{"formula": "AgCrS2", "sg": "R3m", "case": "(11-20) surface, 6.9 Å film", "xc": "vdW-DF-cx", "net spin moment [μ_B/atom]": 0.75}
{"formula": "La2CoNi7Zn2", "sg": "P-6m2", "xc": "SCAN", "net spin moment [μ_B/atom]": 0.18}
{"formula": "GaNiFe2N", "sg": "P4/mmm", "xc": "PBE", "net spin moment [μ_B/atom]": 0.80}
{"formula": "Ni2Co6SiGe3", "sg": "Pm", "xc": "PBEsol", "net spin moment [μ_B/atom]": 0.23}
{"formula": "NiCoFe2", "sg": "Cm", "case": "(010) face, 3.8-Å-thick slab", "xc": "LDA", "net spin moment [μ_B/atom]": 2.03}
{"formula": "MnO (manganese monoxide)", "case": "slab cut parallel to the (001) plane, thickness ~11 Å, Co replacing the outermost Mn atoms", "xc": "PBE", "net spin moment [μ_B/atom]": 1.86}
{"formula": "Ni3Pt2", "sg": "C2/m", "xc": "rSCAN", "net spin moment [μ_B/atom]": 0.62}
{"formula": "NiFe5", "sg": "R-3m", "xc": "PBE", "net spin moment [μ_B/atom]": 2.30}
{"formula": "tetragonal molybdenum dioxide", "xc": "PBEsol", "net spin moment [μ_B/atom]": 0.62}
{"formula": "Ni2CoFe3", "sg": "C2/m", "case": "(010) face, 5.4-Å-thick slab", "xc": "PBEsol", "net spin moment [μ_B/atom]": 1.96}
{"formula": "CuCo2", "sg": "P-3m1", "case": "(10-10) face, 10.7-Å-thick slab", "xc": "PBEsol", "net spin moment [μ_B/atom]": 1.10}
{"formula": "Ni4ZnCdO8", "sg": "I-4", "xc": "HSE06", "net spin moment [μ_B/atom]": 0.29}
{"formula": "MnPt3", "case": "(111) film, about 9 Å thick, with Nb for the outermost Mn", "xc": "PBE", "net spin moment [μ_B/atom]": 0.56}
{"formula": "α-CuV2O6", "sg": "P-1", "xc": "r²SCAN+D3(BJ)", "net spin moment [μ_B/atom]": 0.11}
{"formula": "La2MnGa6", "sg": "Fm-3m", "case": "(111) surface, 5.1 Å film", "xc": "PW91", "net spin moment [μ_B/atom]": 0.28}
{"formula": "Au5Eu", "sg": "P6/mmm", "experimental value": "net moment = 1.17 μB/atom (at 2 K, by magnetisation measurements, on a single crystal)", "xc": "r2SCAN", "net spin moment [μ_B/atom]": 1.18}
{"formula": "NiPd2Co", "sg": "Pmm2", "case": "(110) face, 10.6-Å-thick slab", "xc": "RPBE", "net spin moment [μ_B/atom]": 0.83}
{"formula": "Ru (ruthenium metal)", "case": "slab cut parallel to the (10-10) plane, thickness ~9 Å, Co replacing the outermost Ru atoms", "xc": "LDA", "net spin moment [μ_B/atom]": 0.39}
{"formula": "CoRu", "sg": "R-3m", "xc": "r2SCAN", "net spin moment [μ_B/atom]": 1.15}
{"formula": "1T-chromium ditelluride", "case": "2D sheet, 2-layer slab", "xc": "LDA", "net spin moment [μ_B/atom]": 0.84}
{"formula": "CdFeBr4", "sg": "C2/m", "case": "sheet, 2 layers", "xc": "LDA", "net spin moment [μ_B/atom]": 0.67}
{"formula": "half-Heusler BiPdCe", "xc": "PBE", "net spin moment [μ_B/atom]": 0.33}
{"formula": "EuLaP2O8", "sg": "I-4m2", "xc": "HSE06", "net spin moment [μ_B/atom]": 0.50}
{"formula": "hcp cobalt", "case": "(0001) face, 5.9-Å-thick slab", "xc": "PBEsol", "net spin moment [μ_B/atom]": 1.71}
{"formula": "MnAsO3", "sg": "R3m", "case": "(11-20) face, 8.2-Å-thick slab", "xc": "PBEsol", "net spin moment [μ_B/atom]": 0.80}
{"formula": "LiAgFeNi3O8", "sg": "R3m", "xc": "PBEsol", "net spin moment [μ_B/atom]": 0.01}
{"formula": "VTiO4", "sg": "Pmn21", "case": "(100) face, 4.4-Å-thick slab", "xc": "r2SCAN", "net spin moment [μ_B/atom]": 0.17}
{"formula": "FeMo2", "sg": "Fmmm", "case": "(001) face, 19.3-Å-thick slab", "xc": "PBE", "remark": "doubtful", "net spin moment [μ_B/atom]": 0.72}
{"formula": "Fe6AlAsN2", "sg": "I-42m", "case": "(100) surface, 5.2 Å film", "xc": "PBE", "net spin moment [μ_B/atom]": 1.00}
{"formula": "Zr4V3TaC4N4", "sg": "P3m1", "xc": "r2SCAN", "net spin moment [μ_B/atom]": 0.26}
{"formula": "VHfS4", "case": "2D sheet", "xc": "HSEsol", "net spin moment [μ_B/atom]": 0.17}
{"formula": "SnCoMn", "sg": "P63/mmc", "case": "(11-20) face, 8.6-Å-thick slab", "xc": "PBEsol", "net spin moment [μ_B/atom]": 1.40}